Computed values

Cs2MgTe2 in Ibam; DFT-HSE06; calculated smallest direct gap: 3.38 eV
monoclinic YAlSe$_3$ in P2$_1$/c, No. 14; DFT-HSE06; calculated smallest direct gap: 2.80 eV; calculated band-gap energy (incl. SOC): 2.67 eV
luzonite-type In$_{0.75}$Ga$_{0.25}$As in P-43m, No. 215; r2SCANh; calculated smallest direct gap: 0.66 eV; ρ$_{calc}$: 5.54 g/cm^3; decomposition energy ΔE$_d$ (compound minus competing phases): 15 meV/atom; vs measured: In0.75Ga0.25As (alloy, F-43m): band gap 0.57 eV (12 K, band-to-band photoluminescence peak)
monoclinic SnV$_4$O$_{12}$ in C2, No. 5; DFT-HSE06; calculated smallest direct gap: 4.48 eV; ρ$_{calc}$: 3.37 g/cm^3; decomposition energy ΔE$_d$ (compound minus competing phases): 40 meV/atom
orthorhombic lead aluminate (PbAl$_2$O$_4$) in Ama2, No. 40; DFT-HSE06; calculated smallest direct gap: 5.32 eV; ρ$_{calc}$: 5.38 g/cm^3; decomposition energy ΔE$_d$ (compound minus competing phases): -5 meV/atom; vs measured: PbAl2O4 (P21): density 5640 kg/m³, or 5.64 g/cm³
KZn4P3 in R-3m; DFT-HSE06; calculated smallest direct gap: 1.44 eV
rock-salt cadmium(II) oxide; DFT-r2SCAN; calculated smallest direct gap: 1.46 eV; vs measured: smallest direct gap 2.3 eV (approximate)
orthorhombic Ca$_4$As$_3$ in Pbam, No. 55; DFT-HSE06; calculated smallest direct gap: 1.40 eV; calculated band-gap energy (incl. SOC): 1.11 eV
monoclinic Ag$_2$HgGeTe$_2$Se$_2$ in C2, No. 5; DFT-HSE06; calculated smallest direct gap: 0.58 eV
Ir2SbO6 in C2/m; DFT-HSE06; calculated smallest direct gap: 1.28 eV
monoclinic Cu$_2$ZnSiTe$_2$S$_2$ in C2, No. 5; DFT-HSE06; calculated smallest direct gap: 1.83 eV; calculated band-gap energy (incl. SOC): 1.71 eV
orthorhombic PZO (PbZrO$_3$) in Imm2, No. 44, spin polarisation off; DFT-HSE06; calculated smallest direct gap: 3.85 eV; ρ$_{calc}$: 7.91 g/cm^3; vs measured: PbZrO3 (Pbam): density 8.3 g/cm³
rhombohedral CuTaO$_3$ in R-3c, No. 167; DFT-HSE06; calculated smallest direct gap: 2.14 eV; calculated band-gap energy (incl. SOC): 2.06 eV; vs measured: band gap 2.23 eV (powder, diffuse reflectance)
orthorhombic ordered Mg$_{0.25}$Cd$_{0.75}$Te in Amm2, No. 38; DFT-HSE06; calculated smallest direct gap: 1.86 eV; calculated band-gap energy (incl. SOC): 1.57 eV
orthorhombic Cs$_2$HfO$_3$ in Cmcm, No. 63; DFT-HSE06; calculated smallest direct gap: 5.45 eV; calculated band-gap energy (incl. SOC): 5.41 eV
rock-salt InN in Fm-3m; DFT-HSE06; calculated smallest direct gap: 1.92 eV; calculated band-gap energy (incl. SOC): 1.03 eV; vs measured: InN (P63mc): band gap 0.7 eV (approximate); InN (phase not stated): band gap 0.7 eV (298 K, low doping, approximate)